Calculated properties

We ran PBE0 on AlInN$_{2}$ (space group P$\bar{4}$m2, tetragonal) and found that its computed E$_{g}$ (direct) is 2.808 eV. In the lab, Al0.5In0.5N (alloy, wurtzite, P63mc) shows an optical gap of 2.56 eV (film, sputtered on sapphire, degenerate n-type 10^20-10^21 cm-3, Burstein-Moss shifted).
We ran r2SCAN+rVV10 on Ge$_{6}$Ti$_{2}$W (space group C222, orthorhombic) (+3% biaxial (001) strain at constant perpendicular cell length) and found that its average DOS within approximately ±0.2 eV of the Fermi level is 0.309 states/eV per atom.
We ran PBE on C$_{3}$Ge$_{2}$Si$_{3}$ (space group Cmm2, orthorhombic) (-0.75% biaxial strain parallel to (001)) and found that its V/N is 13.4 Å^3/atom.
When SrMnPt (space group Imma) is calculated with PBE (remark: not the ground state), the V/N is 21.1 Å^3/atom.
When AlB3P4 (space group Imm2) is calculated with PBE+D3(BJ), the ΔE$_{f}$ is 0.25 eV/atom.
We ran LDA on Fe$_{7}$O$_{8}$ (space group R$\bar{3}$m, rhombohedral) (-4.5% [0001] uniaxial strain) and found that its computed electronic band gap is 0.00 eV.
When NiAs-type CrTe (space group P63/mmc) (+2.4% biaxial strain in the (11-20) plane, other dimensions held) is calculated with BLYP, the magnetic moment per atom is 1.78 μB/atom. Experiment gives unstrained CrTe (P63/mmc) a saturation moment per atom of 1.2 μB (extrapolated to 0 K).
We ran PBEsol on Pb$_{3}$Sr (space group Pm$\bar{3}$m, cubic) (remark: doubtful) and found that its average DOS within approximately ±0.2 eV of the Fermi level is 0.401 states/eV per atom and its average v$_{F}$ is 4.757 10⁵ m/s.
When Co$_{2}$RhRu (space group Cmmm, orthorhombic) (+0.8% biaxial strain parallel to (001)) is calculated with PBE, the magnetic moment per atom is 0.51 μB/atom.
We ran PBE on InN$_{2}$Sc (space group P4/mmm, tetragonal) and found that its V/N is 12.3 Å^3/atom.
We ran PBE on tetragonal SrTiO3 (space group I4/mcm) (-3.6% biaxial strain in the (001) plane) (remark: without LO-TO splitting) and found that its highest Γ-point phonon frequency is 833 cm-1. In the lab, unstrained SrTiO3 (cubic perovskite, Pm-3m) shows a highest zone-centre phonon of 544 cm⁻¹ (single crystal, 300 K, infrared ellipsometry).
When CrIr3 (space group Pm-3m) is calculated with MACE-MPA-0 (machine-learned potential) (remark: without LO-TO splitting), the highest Γ-point phonon frequency is 183 cm-1.